Cu2CoSnSe4 (I-42m): theory against experiment

Longitudinal speed of sound
- calculated, DFT (r2SCAN): 4.21 km/s
- lab: 3.754 km/s (stannite, ceramic, 97% dense, 300 K, ultrasonic)

Lattice constant a
- calculated, DFT (r2SCAN): 5.661 Å
- calculated, DFT-PBEsol: 5.605 Å
- lab: 5.668 Å (diffraction)
- lab: 5.671 Å (tetragonal)
- lab: 5.677 Å (stannite, powder XRD)

Poisson's ratio
- calculated, DFT (r2SCAN): 0.32
- lab: 0.3 (stannite, ceramic, 300 K, ultrasonic)